DFT results

2H delafossite AgAlO₂ by HSE06 → a-axis lattice constant 2.889 Å, cell length c 12.22 Å, mass density 6.276 g/cm3, avg. NN distance rNN 1.966 Å, minimum first-shell distance around O 1.921 Å, maximum distance from O to its first-shell neighbors 2.101 Å [expt.: a = 2.896, c = 12.219 Å (structure determination)]
Sr₂Sn₃O₈ (space group C2/m, #12) by HSE06 → a-axis lattice constant 11.93 Å, b lattice parameter 6.430 Å, cell length c 5.405 Å, mass density 5.633 g/cm3, avg. NN distance rNN 2.119 Å, angle β between the conventional lattice vectors a and c 110.4 degrees
NpRh₂Ge₂ (space group I4/mmm, #139), +1.5% biaxial strain in the (110) plane by PBEsol → a-axis lattice constant 4.062 Å, cell length c 10.58 Å, mass density 11.19 g/cm3, avg. NN distance rNN 2.580 Å, minimum first-shell distance around Np 3.115 Å, maximum distance from Np to its first-shell neighbors 3.335 Å
1T-MoS₂, at 2 GPa by r²SCAN+D3(BJ) → a-axis lattice constant 3.200 Å, cell length c 5.748 Å, mass density 5.214 g/cm3, avg. NN distance rNN 2.408 Å, minimum first-shell distance around Mo 2.408 Å, maximum distance from Mo to its first-shell neighbors 2.408 Å [expt.: MoS2 (P-3m1) at ambient pressure: a = 3.19, c = 5.945 Å (single crystal, 293 K, single-crystal X-ray diffraction); MoS2 (molybdenite, P63/mmc) at ambient pressure: density 5.06 g/cm³]
NbMoSi2C4 (space group P3m1), P3m1 order with 40% unlike pairs by r2SCAN → a-axis lattice constant 3.161 Å, cell length c 11.08 Å, mass density 5.077 g/cm3, avg. NN distance rNN 1.946 Å
ZrMoSn₂S₈ (space group C2/m, #12), -2.4% uniaxial strain along [100] by r2SCAN → a-axis lattice constant 12.32 Å, b lattice parameter 7.495 Å, cell length c 7.126 Å, mass density 4.097 g/cm3, avg. NN distance rNN 2.484 Å, minimum first-shell distance around Mo 2.412 Å
Bi₃NbO₇ (space group C222₁, #20) by r2SCAN → a-axis lattice constant 7.885 Å, b lattice parameter 10.91 Å, cell length c 7.614 Å, mass density 8.432 g/cm3, avg. NN distance rNN 2.128 Å, minimum first-shell distance around O 1.908 Å
CePtSi (space group I4₁md, #109), at 1.5 GPa by r2SCAN → a-axis lattice constant 4.099 Å, cell length c 14.63 Å, mass density 9.818 g/cm3, avg. NN distance rNN 2.640 Å, minimum first-shell distance around Ce 3.133 Å, maximum distance from Ce to its first-shell neighbors 3.207 Å [expt.: CePtSi (LaPtSi type, I41md) at ambient pressure: a = 4.202, c = 14.484 Å]
Sn₄C₂TeSe (space group P6̄m2, #187), at 6 GPa by r2SCAN → a-axis lattice constant 3.659 Å, cell length c 13.17 Å, mass density 7.672 g/cm3, avg. NN distance rNN 2.577 Å, minimum first-shell distance around C 2.457 Å, maximum distance from C to its first-shell neighbors 2.457 Å
RaTiSeO₆ (space group P312, #149), at 6 GPa by r2SCAN → a-axis lattice constant 5.030 Å, cell length c 5.738 Å, mass density 5.928 g/cm3, avg. NN distance rNN 1.913 Å, average Ti-site bond length (6 nearest neighbors) 1.948 Å
LaMnSbO₆ (space group P312, #149), -1% biaxial strain in the (0001) plane by PBEsol → a-axis lattice constant 5.071 Å, cell length c 5.238 Å, mass density 5.859 g/cm3, avg. NN distance rNN 1.964 Å, minimum first-shell distance around Mn 1.895 Å, maximum distance from Mn to its first-shell neighbors 1.895 Å
Sr₂ZnPBi (space group Cmc2₁, #36), at 8 GPa by r2SCAN → a-axis lattice constant 4.294 Å, b lattice parameter 15.50 Å, cell length c 7.572 Å, mass density 6.334 g/cm3, avg. NN distance rNN 2.691 Å, minimum first-shell distance around Bi 2.903 Å
V₃Cr₂C₂N₃ (space group R3m, #160) by r2SCAN → a-axis lattice constant 2.939 Å, cell length c 36.09 Å, mass density 5.959 g/cm3, avg. NN distance rNN 2.050 Å
Ge₃Se₂S (space group Amm2, #38), +0.8% biaxial strain in the (001) plane by r²SCAN+rVV10 → a-axis lattice constant 3.750 Å, b lattice parameter 9.091 Å, cell length c 8.195 Å, mass density 4.849 g/cm3, avg. NN distance rNN 2.501 Å, minimum first-shell distance around Se 2.511 Å
AuCu₂Li (space group I4̄m2, #119), +2.4% biaxial strain in the (110) plane by r2SCAN → a-axis lattice constant 3.768 Å, cell length c 7.651 Å, mass density 10.13 g/cm3, avg. NN distance rNN 2.611 Å, minimum first-shell distance around Au 2.611 Å, maximum distance from Au to its first-shell neighbors 2.716 Å
W3GeSi5 (space group I4mm) by r2SCAN → a-axis lattice constant 3.232 Å, cell length c 23.60 Å, mass density 10.29 g/cm3, avg. NN distance rNN 2.590 Å